Calculations on cubic CaPb$_{15}$Te$_{16}$ in Im$\bar{3}$m with HSEsol yield a net spin moment of 0.00 μB per atom.
Calculations on olivine-type Mg$_{2}$GeS$_{4}$ with r2SCAN yield a high-frequency dielectric constant ε$_{∞}$ (r2SCAN) of 4.92.
With r2SCAN+rVV10, we obtain for CsGaS$_{2}$-mC16 a V/N of 30.1 Å³/atom. In experiments on it, the volume is 30.83 Å³/atom (diffraction).
With r2SCAN, we obtain for tetragonal Mg$_{2}$HgZnS$_{4}$ in I$\bar{4}$2m a calculated bandgap of 2.18 eV.
Calculations on the (211) surface of Ti3SnO in Pm-3m with r2SCAN yield a γ$_{surf}$ of 1.39 J/m2.
With r2SCAN, we obtain for tetragonal zircon BVO a shear modulus of elasticity of 38 GPa and a Young's modulus E of 103 GPa.
With the study of adsorption in HSE06+D4 (starting from r2SCAN's structures), we obtain for monoclinic BaPt$_{2}$SnSb(100) in P2$_{1}$/m an energy of adsorption of CO from the D4-corrected HSE06 hybrid functional of -1.32 eV.
Calculations on monoclinic RbLiSnO$_{2}$(001) in C2/m with HSE06, as a correction to r2SCAN+rVV10 yield an IP (HSE06) of 5.56 eV and a hybrid-functional (HSE06) electron affinity at the most stable facet of 2.70 eV.
Calculations on Mg4TeSe2S in P-4m2 (atoms: as cut) with G0W0 from r2SCAN yield a calculated E$_{g}$ (G0W0) of 3.73 eV.
With r2SCAN, we obtain for tetragonal Ca$_{2}$Pd$_{4}$As$_{3}$(116) in I$\bar{4}$m2 a γ$_{surf}$ of 0.93 J/m2.
Calculations on cubic Sr$_{3}$Nb$_{4}$O$_{12}$ in Im$\bar{3}$ with r2SCAN+rVV10 yield an enthalpy of formation of -3.18 eV/atom.
Calculations on orthorhombic Co$_{3}$Al$_{2}$B$_{2}$(101) in Cmmm with r2SCAN yield a γ$_{surf}$ of 1.80 J/m2.
With r2SCAN, we obtain for orthorhombic Ce$_{3}$FeC$_{3}$(010) in Cmcm a γ$_{surf}$ of 1.01 J/m2.
Calculations on pyroxene-type BiGaO$_{3}$(010) with DD-RSH-CAM, as a correction to r2SCAN+rVV10 (remark: about 1.7 eV more on a face of like energy) yield an ionisation energy (DD-RSH-CAM) of 5.87 eV and a depth of the DD-RSH-CAM conduction band minimum below the vacuum level of 2.05 eV.
With r2SCAN, we obtain for triclinic Y$_{8}$TiSi$_{7}$O$_{28}$ in P1 (spin-unpolarized) a V/N of 13.1 Å³/atom.
With r2SCAN, we obtain for CsIn3O5 in Pnma a hydrogenic donor binding energy of 28.3 meV, an effective Bohr radius of a hydrogenic donor of 18.9 Å and an ε$_{static}$ (point-charge screening) of 13.5.